Simulation summary

* PbSb2O6-type nickel antimonate: DFT (PBEsol) net moment 0.2 μB per atom
* Ga2AlPAs2 in I-4m2: r2SCAN meta-GGA (remark: doubtful) mean electron mass 0.17 electron masses
* cuprite cuprous oxide, (110) biaxial strain, ε = -1.2%: r2SCAN meta-GGA computed smallest direct gap 0.752 eV [observed: unstrained Cu2O (cuprite, Pn-3m): band gap 2.2 eV]
* rock-salt germanium selenide: rev-vdW-DF2 volume 22 Å³ per atom [observed: GeSe (Pnma): volume 22.57 Å³/atom (diffraction)]
* Fe3GaB in Pm-3m: DFT (PBEsol) spin polarisation near the Fermi level -70.92 %, largest spin moment on one atom 1.453 μB
* Au4BiIn in R3: PET-OMat-S+D3(BJ) (machine-learned potential) volume 20 Å³ per atom
* AlCdInTe4 in I-4, at 2 GPa: DFT (PBEsol) change in volume -5.667 %
* FH4N in P63mc: DFT (PBEsol) mean electronic relative permittivity 1.830, long-wavelength refractive index (mean over directions) 1.353, birefringence (extraordinary less ordinary index) 0.001 [observed: refractive index 1.315 (solid, at 589 nm)]
* CdMnO3 in I4/mcm: r2SCAN meta-GGA largest spin moment on one atom 2.766 μB
* ordered Ta0.25Nb0.75S2 in P2/m, (001) biaxial strain, ε = +0.75%: MACE-MPA-0 (machine-learned potential) (remark: doubtful: it relaxed to a cell whose proportions differ from the given one's by over 8%) energy relative to the unstrained cell 0.815 meV/atom, mean in-plane stress, positive in tension 0.838 GPa
* SiGe5 in I-4m2: GFN1-xTB (tight binding) volume 24 Å³ per atom
* F8PbSr3 in Cmmm: HSE06@PBE computed band gap 6.5 eV
* Cd2SSe in Cm, Cm order with 56% unlike pairs: DFT (PBE) density 4.995 g/cm³, mean distance to the nearest neighbour 2.598 Å, lattice constant a 15.86 Å, lattice constant b 4.292 Å, lattice constant c 10.20 Å, β of the conventional cell 105.3 °
* Ag2Cl6Li in P321: DFT (PBE) density of states within about 0.2 eV of the Fermi level 0.560 states/eV per atom
* cubic lanthanum cobaltite in Pm-3m, at 2.5 GPa: r2SCAN meta-GGA computed band gap 0.0 eV [observed: LaCoO3 (perovskite, R-3c) at ambient pressure: band gap 0.8 eV (approximate value)]
* BiSb3Se2Te4, 2D slab, biaxial in-plane strain ε = -0.5%: PBE+D3(BJ) computed smallest direct gap 1.007 eV